1. VNbTa2S8 (Pmm2, #25): HSE06+D3(BJ) cell volume per atom 18.1 Å³ per atom
2. Zn4As2IBr (I-4, #82): DFT (r2SCAN) mean electronic dielectric constant ε∞ 6.655, static refractive index n(0) averaged over directions 2.580
3. ordered Mg0.2Zn0.8Se (I-4m2, #119): DFT (r2SCAN) cell volume per atom 23.4 Å³ per atom
4. Al8NiNb2 (P4/mmm, #123): DFT (PBEsol) (remark: without LO-TO splitting) highest-frequency Γ mode without LO–TO splitting 371 cm^-1
5. Ga4AsN3 (P-43m): MS-B86bl ΔE_mix vs. F-43m GaAs and F-43m GaN 293.8 meV/atom
6. ordered Hf0.75Zr0.25O2 (P-4m2, #115), biaxial ε∥ = -2.25%, (100) plane: PET-MAD-S 1.6+D3(BJ) (machine-learned potential) strain energy 11.72 meV/atom, mean in-plane stress σ∥ (positive = tensile) -7.933 GPa
7. SnMg2SiP4 (I-4, #82): rVV10 (remark: without LO-TO splitting) highest-frequency Γ mode without LO–TO splitting 437 cm^-1
8. Ni5Ti (Cmmm, #65), -1% [001] uniaxial strain: hybrid DFT (HSE06) calculated electronic band gap 0.00 eV
9. In2Cd5S8 (I-4m2, #119): PBEsol+D3 reciprocal of the direction-averaged inverse hole effective mass 0.480 m_e
10. Sn2HgZnO6 (R3, #146): HSE12+SOC CBM effective mass 0.21 m_e
11. GaMnV (I4mm, #107): DFT (PBEsol) bulk modulus B0 200 GPa
12. Sn3ZrSe8 (R-3m, #166): rev-vdW-DF2 (remark: doubtful: it includes the strain energy of another functional's geometry) formation energy -0.55 eV atom⁻¹
13. SnThLi2Se4 (P2/m, #10): rVV10 cell volume per atom 25.5 Å³ per atom
14. TiHfZnMgN4 (P2/m, #10): DFT (r2SCAN) formation energy -1.30 eV atom⁻¹
15. MgMnPt2 (Pmmm), at 1.5 GPa: DFT (r2SCAN) largest Pt–ligand distance in the first coordination shell 2.928 Å, volumetric strain -0.944 %
16. C3Si11 (R3m, #160): AM05 (remark: doubtful: it includes the strain energy of another functional's geometry) formation energy 0.29 eV atom⁻¹
17. BeCd4Se2Te3 (Imm2, #44): r2SCAN+rVV10 cell volume per atom 29.5 Å³ per atom
18. Y2ScAlN4 (Pmmm): hybrid DFT (HSE06) calculated electronic band gap 1.43 eV
19. PtBaRb2O4 (I-4m2, #119): MACE-MPA-0 (machine-learned potential) (remark: without LO-TO splitting) highest-frequency Γ mode without LO–TO splitting 594 cm^-1
20. Al4Co2Fe (I4/mmm, #139): DFT (r2SCAN) (remark: doubtful) bulk modulus B0 132 GPa
21. TlIn4I4Br (Immm): hybrid DFT (HSE06) (remark: doubtful) CBM effective mass 0.29 m_e
22. α-ThSi2-type lanthanum digermanide: DFT (PBEsol) (remark: without LO-TO splitting) highest-frequency Γ mode without LO–TO splitting 219 cm^-1
23. InLiCs2Cl6 (P-3m1, #164): DFT (r2SCAN) (remark: without LO-TO splitting) highest-frequency Γ mode without LO–TO splitting 342 cm^-1; vs observed: InLiCs2Cl6 (R-3m): highest zone-centre phonon 321 cm⁻¹ (powder, Raman)
24. TaLaC2 (R-3m, #166): DFT (r2SCAN) formation energy -0.35 eV atom⁻¹
25. AlTi3Zr2 (R-3m, #166): DFT (r2SCAN) mass density 5.109 g/cm3, average nearest-neighbor distance ⟨dNN⟩ 2.847 Å, a-axis lattice constant 5.355 Å, lattice constant c 13.86 Å, average Ti-site bond length (12 nearest neighbors) 2.967 Å
26. CaCu5-type Pt5Sr, biaxial ε∥ = +2.4%, (10-10) plane: LAK calculated electronic band gap 0.00 eV
27. Rh2Mo5Ta (P-4m2, #115): DFT (PBEsol) (remark: without LO-TO splitting) highest-frequency Γ mode without LO–TO splitting 297 cm^-1
28. MgHfIrAl (F-43m): hybrid DFT (HSE06) calculated electronic band gap 1.55 eV
29. SnCdPAs (I212121, #24): DFT (r2SCAN) cell volume per atom 26.9 Å³ per atom
30. Ga3In4As7 (R3m, #160): HISS calculated electronic band gap 0.74 eV
31. SbTe2 (C2/m, #12), in the unit cell of AsTe2: PET-OMat-S (machine-learned potential) frequency of the lowest Γ-point optical mode (negative values denote imaginary frequencies) 37.36 cm^-1
32. Ga3Rh2RuSc3 (P-62m, #189): v2-sregTM average DOS within approximately ±0.2 eV of the Fermi level 0.743 states/eV per atom